DFT results

Q: What does r2SCAN+rVV10 give for KPdAlBr6 (P21/m)?
A: The formation enthalpy is -1.12 eV per atom.

Task: estimate the r2SCAN result for zirconium nickel boride (ZrNi3B2) (P6/mmm).
Answer: formation enthalpy -0.47 eV per atom

Task: estimate the r2SCAN result for SrAlO(BO3) (Pnma).
Answer: crystal density 4.07 g/cm³ and atomization energy per atom 6.37 eV per atom

Task: estimate the HSE06 result for Cu2GeSe2S (Imm2).
Answer: theoretical bandgap energy 0.00 eV

Q: What does r2SCAN give for α-magnesium sulphate?
A: The average volume per atom is 11.0 Å^3/atom.
Experiment gives it a volume of 10.96 Å³/atom (4 K, diffraction).

Task: estimate the r2SCAN result for radium strontium molybdenum oxide (Ra2SrMoO6) (I4/m).
Answer: crystal density 7.45 g/cm³ and atomization energy per atom 5.56 eV per atom

Task: estimate the r2SCAN+rVV10 result for K3TaSe4 (I-43m).
Answer: energy change ΔE on giving off solid Se 1.83 eV per atom and mass fraction released as Se in the first step 32.1 %

Task: estimate the r2SCAN result for K6OSeI2 (Fm-3m).
Answer: average volume per atom 37.1 Å^3/atom